DFT results

| crystal | space group | experimental value | theory | intraband plasma frequency [eV] | rms Fermi velocity ⟨v_F²⟩^(1/2) [×10⁵ m/s] | ρλ [×10⁻¹⁶ Ω m²] | min. plasma freq. [eV] | plasma frequency along the direction where it is highest [eV] | resistivity × MFP along the best axis [×10⁻¹⁶ Ω m²] |
|---|---|---|---|---|---|---|---|---|---|
| nickel monosilicide (NiSi) | C2/m | NiSi (Pnma): plasma energy 3.8 eV (Drude fit to optical constants) | DFT-r2SCAN | 5.79 | 7.32 | 10.9 | 5.14 | 6.68 | 8.40 |
| NiCr3(PO4)6 | P1 | - | r2SCAN+U | 0.37 | 0.67 | 263 | 0.32 | 0.44 | 204 |
| La₃TeO₇ | Cmcm | - | DFT-r2SCAN | 1.53 | 3.71 | 81.0 | 0.33 | 2.59 | 28.5 |
| BaAu10Sn | Pmmm | - | DFT-r2SCAN | 4.47 | 6.79 | 17.8 | 4.04 | 4.96 | 15.3 |